HSE06 hybrid DFT run on orthorhombic In₄Ru₃FeSc₄ (Imm2) (remark: doubtful: a missing or small moment may come from starting with too little spin, or none) finished: computed bandgap energy = 0.78 eV
DFT-LDA run on trigonal MnPb₂I₆ (P-31m) finished: K0 = 20 GPa
r2SCAN meta-GGA run on SiGe2S6 (Fdd2) finished: effective mass of electrons = 2.59 mₑ
GGA-PBEsol run on orthorhombic In₇N₃As₃Sb (Imm2), uniaxially strained by -1.6% along [001] finished: mean density of states in a window of roughly ±0.4 eV centred on EF = 0.159 states/eV per atom, strain energy = 0.607 meV atom⁻¹, σ_uniaxial (tensile > 0) = -0.562 GPa
LC-ωPBE run on Ga4PAs2Sb (I-4), -2% uniaxial strain along [110] finished: computed bandgap energy = 5.53 eV
GGA-PBEsol run on tetragonal GaSc₂N₃ (I4/mmm), +2% biaxial strain parallel to (001), zero out-of-plane strain finished: strain energy = 11.49 meV atom⁻¹, half-trace of the in-plane stress tensor (compression negative) = 8.566 GPa
GGA-PBEsol run on monoclinic In₂ZnCo₆Sc₃ (C2/m) finished: Debye temperature ΘD from the average sound velocity = 397.1 K
HSE06 hybrid DFT run on SrCuSeF (P4/nmm) finished: computed bandgap energy = 2.51 eV; vs measured: SrCuSeF (P4/nmm): band gap 2.8 eV (film, UV-vis-NIR optical transmission)
GFN1-xTB (tight binding) run on trigonal B₃GaP₄ (P3m1) finished: K0 = 121 GPa
HSE06 hybrid DFT run on Cu3Al3SiSe8 (P-4) finished: volumetric mass density = 4.557 g cm⁻³, average nearest-neighbor distance ⟨dNN⟩ = 2.372 angstrom, cell length a = 5.648 angstrom, cell parameter along the c axis = 10.64 angstrom, average of the 4 shortest interatomic distances from the Al site = 2.403 angstrom
GGA-PBEsol run on trigonal CdMgSSe (P3m1), -1% (0001) biaxial strain finished: computed bandgap energy = 1.33 eV
r2SCAN meta-GGA run on tetragonal ZnCdMg₂O₄ (P-4m2) finished: ΔEf = -2.11 eV per atom
r²SCAN+D3(BJ) run on trigonal WTaSe₃Te (P3m1), +1.5% shear deformation between [0001] and [1-100] finished: mean density of states in a window of roughly ±0.2 eV centred on EF = 0.490 states/eV per atom, strain energy = 0.203 meV atom⁻¹, shear stress component = 0.184 GPa
PET-MAD-S 1.6 (machine-learned potential) run on monoclinic Zn₂Au₂Cs₂Te₃Se (Cm) finished: transverse wave speed cT in a polycrystalline solid = 1.063 km/s, Debye temperature ΘD from the average sound velocity = 110.1 K
PET-OMat-S (machine-learned potential) run on monoclinic PtLa₄ (P2/m) finished: ΔEf = -0.41 eV per atom
PBEsol+D3(BJ) run on Ba2AlInO5 (Fmm2) (remark: doubtful: it includes the strain energy of another functional's geometry) finished: excess enthalpy over a mechanical mixture of I-42m Ba₂In₂O₅ and I-42m Ba₂Al₂O₅ = -11.81 meV atom⁻¹
GGA-PBEsol run on Ca4Pt (Pm-3m) finished: computed bandgap energy = 0.00 eV
vdW-DF2 run on cubic PbPt₃ (Pm-3m), keeping the Pt₃Al lattice finished: mean density of states in a window of roughly ±0.2 eV centred on EF = 0.285 states/eV per atom, average Fermi velocity = 3.061 10⁵ m/s
MACE-MPA-0 (machine-learned potential) run on monoclinic InZr₂S₄ (P2/m) finished: GH = 19.90 GPa, modulus of elasticity (Hill average) = 47.84 GPa, νH = 0.202, longitudinal sound velocity vl (polycrystalline) = 3.721 km/s, transverse wave speed cT in a polycrystalline solid = 2.274 km/s, Debye temperature ΘD from the average sound velocity = 251.6 K
GGA-PBEsol run on orthorhombic Zn₃BeSeTe₃ (Amm2) finished: hole conductivity effective mass (directional harmonic mean) = 0.226 mₑ, GH = 28.47 GPa, modulus of elasticity (Hill average) = 73.03 GPa, νH = 0.282, longitudinal sound velocity vl (polycrystalline) = 4.115 km/s
SCAN+rVV10 run on monoclinic Ag₂BaGeS₂Te₂ (C2) finished: volume per atom = 27.4 Å3/atom
HISS run on AlFeB2O6 (R-3) (remark: not the ground state) finished: K0 = 226 GPa
PET-MAD-S 1.6 (machine-learned potential) run on monoclinic ordered Zr₀.₂₅Ti₀.₇₅Si (Cm) finished: K0 = 138 GPa
GFN1-xTB (tight binding) run on monoclinic ordered Ga₀.₂Al₀.₈As (Cm) finished: volume per atom = 22.1 Å3/atom
GGA-PBEsol run on orthorhombic Ga₂AlNAs₂ (Imm2) finished: ΔEf = -0.30 eV per atom
HLE16 run on monoclinic GaAgMgTe₃ (Cm) (remark: doubtful) finished: hole conductivity effective mass (directional harmonic mean) = 0.856 mₑ
GGA-PBEsol run on monoclinic TaLuS₄ (C2/c), uniaxially strained by +1.5% along [001] finished: computed bandgap energy = 0.34 eV
GGA-PBEsol run on orthorhombic RhLiF₄ (Cmmm) (remark: without LO-TO splitting) finished: maximum zone-center phonon frequency (no LO-TO splitting) = 561 cm^-1
r2SCAN meta-GGA run on cubic Fe₂SrBaN₆ (Fm-3m) (remark: doubtful) finished: GH = 77.08 GPa, modulus of elasticity (Hill average) = 192.7 GPa, second-order elastic constant C11 = 238.2 GPa, second-order elastic constant C12 = 73.71 GPa, second-order elastic constant C44 = 73.81 GPa, νH = 0.250
HSE06 hybrid DFT run on orthorhombic AgCNS, -2% (001) biaxial strain finished: computed Eg^dir = 3.475 eV
GGA-PBEsol run on tetragonal AgLaZnCa (P4mm) finished: (ρλ)_ab = 11.46 10⁻¹⁶ Ω m², c-axis resistivity scaling figure of merit (ρ0λ) = 35.48 10⁻¹⁶ Ω m², νH = 0.293, longitudinal sound velocity vl (polycrystalline) = 3.528 km/s, transverse wave speed cT in a polycrystalline solid = 1.908 km/s, Debye temperature ΘD from the average sound velocity = 217.3 K
HISS run on trigonal Mn₂SrSb₂ (P-3m1), +2% (0001) biaxial strain (remark: not the ground state; doubtful: it relaxed to a cell whose proportions differ from the given one's by over 8%) finished: largest local spin magnetic moment μ_spin = 4.764 μ_B, strain energy = 7.296 meV atom⁻¹, half-trace of the in-plane stress tensor (compression negative) = 1.886 GPa